{"formula": "SrCa3O4", "sg": "Pm-3m", "case": "+3% biaxial strain in the (001) plane, other dimensions held", "xc": "PET-OMat-S (machine-learned potential)", "energy relative to the unstrained cell [meV/atom]": 18.34, "mean in-plane stress, positive in tension [GPa]": 5.940}
{"formula": "ordered MoIn₀.₅Ga₀.₅O₃", "sg": "Pm, monoclinic", "xc": "PBEsol+SOC", "density of states within about 0.2 eV of the Fermi level [states/eV per atom]": 0.341, "largest spin moment on one atom [μB]": 1.839, "largest orbital moment on one atom, in size [μB]": 0.094}
{"formula": "Zn₂TeCl₂", "sg": "C2/m, monoclinic", "xc": "r2SCAN+D3(BJ)", "density of states within about 0.4 eV of the Fermi level [states/eV per atom]": 0.113}
{"formula": "InGa4Sb5", "sg": "I-4", "xc": "r2SCAN", "lowest optical phonon at the zone centre (negative if imaginary) [cm⁻¹]": 64.33, "mean lattice thermal conductivity at 300 K [W/(m K)]": 17.68, "lattice thermal conductivity across the c axis at 300 K [W/(m K)]": 17.71, "lattice thermal conductivity along the c axis at 300 K [W/(m K)]": 17.64, "mean lattice thermal conductivity at 300 K with a single isotope of each element [W/(m K)]": 17.89, "expt.": "Ga0.8In0.2Sb (alloy, F-43m): thermal conductivity 0.068 W/(cm K) (polycrystal, 300 K)"}
{"formula": "ordered In₀.₄Ga₀.₆P₀.₆Sb₀.₄", "sg": "R3m, rhombohedral", "xc": "r2SCAN+SOC", "volume [Å³ per atom]": 25.8}
{"formula": "SrAg₂O₂", "sg": "I4₁/amd, tetragonal", "xc": "BEEF-vdW", "volume [Å³ per atom]": 17.9}
{"formula": "K₂GeMoN₄", "sg": "I4̄, tetragonal", "xc": "r2SCAN+rVV10", "formation energy [eV per atom]": -0.51}
{"formula": "BaInGa₃", "sg": "I4̄m2, tetragonal", "case": "+3% biaxial strain in the (001) plane, other dimensions held", "xc": "PET-MAD-S 1.6 (machine-learned potential)", "lowest optical phonon at the zone centre (negative if imaginary) [cm⁻¹]": 60.42}
{"formula": "GaAl4As3N2", "sg": "R3m", "xc": "LDA", "density of states within about 0.2 eV of the Fermi level [states/eV per atom]": 0.097}
{"formula": "PtSBr₂", "sg": "P2₁/m, monoclinic", "xc": "HSEsol", "calculated band gap [eV]": 2.04}
{"formula": "Cu₂In₄SbPSe₄", "sg": "C222, orthorhombic", "xc": "N12-SX", "calculated band gap [eV]": 0.44}
{"formula": "rock-salt calcium oxide", "xc": "PBEsol", "remark": "without LO-TO splitting", "highest zone-center phonon [cm⁻¹]": 274, "expt.": "highest zone-centre phonon 311 cm⁻¹"}
{"formula": "ordered Sn₀.₁Ge₀.₃Si₀.₆", "sg": "Imm2, orthorhombic", "case": "+3% biaxial strain in the (100) plane, other dimensions held", "xc": "GFN1-xTB (tight binding)", "energy relative to the unstrained cell [meV/atom]": 21.63, "mean in-plane stress, positive in tension [GPa]": 4.456}
{"formula": "bromellite (beryllium oxide)", "xc": "PBEsol", "formation energy [eV per atom]": -2.83, "expt.": "formation enthalpy -145 kcal/mol (298 K)"}
{"formula": "BaAlGaSiSe₆", "sg": "P1, triclinic", "xc": "r2SCAN+D3(BJ)-ATM", "remark": "doubtful", "hole mass (harmonic mean over directions) [m_e]": 1.029}
{"formula": "Ti₃Pt₂Ga", "sg": "P4/mmm, tetragonal", "xc": "PBEsol", "remark": "without LO-TO splitting", "highest zone-center phonon [cm⁻¹]": 295}
{"formula": "bismuth niobate", "sg": "P2/c, monoclinic", "case": "on the lattice of InNbO4", "xc": "HSE12s+SOC", "calculated smallest direct gap [eV]": 2.994, "expt.": "BiNbO4 (P-1): optical gap 3.36 eV (at an unstated temperature, by diffuse reflectance, on a polycrystal)"}
{"formula": "BaSrBi₂O₂S₃", "sg": "Cm, monoclinic", "xc": "HSE06", "lowest optical phonon at the zone centre (negative if imaginary) [cm⁻¹]": 37.80}
{"formula": "PdTe₅", "sg": "P2/m, monoclinic", "case": "+5.4% shear strain between [100] and [010]", "xc": "PET-OMAD-S (machine-learned potential)", "energy relative to the unstrained cell [meV/atom]": 10.05, "shear stress [GPa]": 2.146}
{"formula": "RbNbSe₃", "sg": "Cmc2₁, orthorhombic", "xc": "PET-OMat-S (machine-learned potential)", "formation energy [eV per atom]": -0.94}
{"formula": "VFe₄", "sg": "I4/mmm, tetragonal", "xc": "TM", "remark": "doubtful", "volume [Å³ per atom]": 11.5}
{"formula": "Fe₆Sn₃SiGe₂", "sg": "Immm, orthorhombic", "xc": "r2SCAN", "bulk modulus [GPa]": 182}
{"formula": "TaMoAsP", "sg": "Imm2, orthorhombic", "xc": "HISS", "calculated band gap [eV]": 0.00}
{"formula": "Ca₂ZnO₃", "sg": "Immm, orthorhombic", "case": "on the lattice of Sr2ZnO3", "xc": "SevenNet-l3i5 (machine-learned potential)", "lowest optical phonon at the zone centre (negative if imaginary) [cm⁻¹]": -148.1}
{"formula": "Na₅F₄Br", "sg": "I4/m, tetragonal", "xc": "PBEsol", "remark": "doubtful", "hole mass (harmonic mean over directions) [m_e]": 5.177}
{"formula": "Be4Br6ICl", "sg": "P1", "xc": "RS-DDH", "calculated band gap [eV]": 7.61}
{"formula": "sodium auride", "sg": "Fm3̄m, cubic", "xc": "LC-ωPBE", "remark": "without LO-TO splitting", "highest zone-center phonon [cm⁻¹]": 146}
{"formula": "Cd3Zn2Te5", "sg": "Imm2", "xc": "PBEsol", "remark": "without LO-TO splitting", "highest zone-center phonon [cm⁻¹]": 180}
{"formula": "Mg₂CdSe₂Te", "sg": "Cmc2₁, orthorhombic", "xc": "PET-OMat-S (machine-learned potential)", "volume [Å³ per atom]": 30.0}
{"formula": "NbW₂C₂N", "sg": "Amm2, orthorhombic", "xc": "HSE06", "formation energy [eV per atom]": -0.48}
{"formula": "Zr₂TiPtSi₄", "sg": "Pm, monoclinic", "case": "on the lattice of Zr2TiNiSi4", "xc": "PBEsol", "mean distance to the nearest neighbour [Å]": 2.496, "mean distance from the Pt site to its 10 nearest neighbours [Å]": 2.658}
{"formula": "PbGe", "sg": "C2/m, monoclinic", "case": "at 2 GPa", "xc": "LAK", "calculated band gap [eV]": 0.00}